First-principles data

With r2SCAN, we obtain for lutetium yttrium oxide (LuYO3) (P63cm) (temperature: 300) a lattice contribution to the c-axis thermal conductivity at 300 K from Boltzmann transport theory at the r2SCAN level of 5.46 W/(m·K). With a calculation of the electrons' pair interaction (RPA screening on LDA's bands, with Morel-Anderson retardation), we obtain for intermetallic Zr2Co (I4/mcm) a μ* (ħω_ph = 25 meV) of 0.12. With Boltzmann equation in r2SCAN, we obtain for PbYBi3Si3O13 (P63) (temperature: 300) an average lattice thermal conductivity at 300 K from the Boltzmann transport equation with r2SCAN of 1.03 W/(m·K), a smallest eigenvalue of the κ_L tensor at 300 K (r2SCAN-BTE) of 1.03 W/(m·K), a lattice thermal conductivity anisotropy ratio κ_max/κ_min at 300 K (BTE, r2SCAN) of 1.02, a mode-averaged phonon linewidth normalized by frequency at 300 K with the r2SCAN meta-GGA of 5.6 % and a relative coherence contribution to the lattice thermal conductivity at 300 K (r2SCAN) of 57 %. With r2SCAN, we obtain for tetragonal PbTeO3 (temperature: 300) a maximum directional lattice thermal conductivity at 300 K from the Boltzmann transport equation with r2SCAN of 0.78 W/(m·K), a r2SCAN-BTE orientationally averaged lattice thermal conductivity at 300 K in the isotopically pure limit of 0.74 W/(m·K), a four-phonon contribution to the total scattering rate of heat-carrying phonons at 300 K (BTE, r2SCAN) of 17.4 %, a phonon MFP at 50% of cumulative κ_L at 300 K from the Boltzmann transport equation with r2SCAN of 8.3 nm, a phononic thermal conductivity κ_ph parallel to the crystallographic a axis at 300 K from the BTE at the r2SCAN level of 0.72 W/(m·K) and a κ_L along b at 300 K (r2SCAN, phonon BTE) of 0.72 W/(m·K). Calculations on Na5C4S2 (Cmcm) with r2SCAN yield a crystal density of 1.97 g cm⁻³, an energy relative to competing phases of 49 meV per atom, an atomisation energy per atom of 4.45 eV atom⁻¹ and a DOS at E_F of 0.13 per eV per atom. With r2SCAN+rVV10, we obtain for SnSiS4 (C2/m) a calculated smallest valence-to-conduction band separation at the same k-point of 1.37 eV. Calculations on thallium cadmium zinc telluride (Tl4CdZn5Te8) (C2) with r2SCAN yield a bulk modulus B_0 of 31 GPa. Calculations on Cs2AgIn2GaTe6 (C2/c) with r2SCAN yield a net magnetic moment μ of 0.00 μ_B/atom. With r2SCAN0, we obtain for Rb3Ba2W2O8(AsO4) (P1) a formation energy of -2.43 eV atom⁻¹. With perturbation theory (r2SCAN), we obtain for Sn5TeS4 (Cmc21) an ε_∞ (AMSET input) of 12.5. With r2SCAN, we obtain for niobium germanide (Nb13Ge3) (Fm-3) a bulk modulus B_0 of 182 GPa. With HSE06, we obtain for calcium cerium nitride (CaCeN2) (I41/amd) a calculated E_g of 2.08 eV. With r2SCAN, we obtain for the (111) surface plane of tantalum niobium boride (TaNb2B2) (P4/mbm) a vacuum work function of 4.40 eV. With r2SCAN, we obtain for Zn2GeO4 (Pmn21) a volume per atom of 13.3 Å3/atom. As measured, Zn2GeO4 (R-3) has a volume of 13.41 Å³/atom (diffraction). Calculations on intermetallic NaCd12In (Fm-3c) with r2SCAN yield a lowest optical phonon frequency of 26 cm⁻¹, a highest zone-centre vibrational wavenumber excluding the longitudinal-optical (LO) shift of 152 cm⁻¹ and a frequency ω for in-phase motion of sodium and its periodic copies of 30 cm⁻¹. Calculations on Pr3HfAs2F7 (P-3) with HSE06 (remark: 4f levels left out) yield a calculated E_g of 0.60 eV. With r2SCAN, we obtain for nickel aluminum oxide (Ni2Al2O7) (C2/m) a crystal density of 3.88 g cm⁻³, an energy relative to competing phases of 38 meV per atom and an atomisation energy per atom of 5.26 eV atom⁻¹. Calculations on barium lead titanium oxide (Ba2PbTiO6) (Amm2) with HSE06 yield a calculated E_g of 1.59 eV. Calculations on lead thorium sulfide (Pb2ThS4) (I-42d) with r2SCAN yield a bulk modulus B_0 of 64 GPa. Calculations on NaCl-type LuS with r2SCAN, from the Fermi surface yield a mean plasma energy ħω_p of 7.37 eV. Calculations on YNbB4 (Pbam) with r2SCAN yield a volume per atom of 11.0 Å3/atom. Calculations on the (10-14) surface plane of osmium aluminum silicide (Os4AlSi3) (R3) with r2SCAN yield a specific surface energy of 2.60 J m⁻². With r2SCAN+rVV10, we obtain for SnSO4 (P-1) a modulus of rigidity of 14 GPa and an elastic modulus (E) of 37 GPa. With r2SCAN+U, we obtain for lithium manganese aluminum fluoride (LiMnAlF6) (P321) (temperature: 300) a 4-phonon to total scattering rate ratio τ_4ph⁻¹/τ_tot⁻¹ for heat-carrying modes (phonon BTE, r2SCAN+U, 300 K) of 9.1 % and a Λ_50 (r2SCAN+U phonon BTE, 300 K) of 20.8 nm.